Computed values

Formula, Symmetry, Functional, Mean atomic volume [Å3/atom], measured
CdTe, Cmc21, DFT (PBE), 35.9, CdTe (F-43m): volume = 34.01 Å³/atom (diffraction)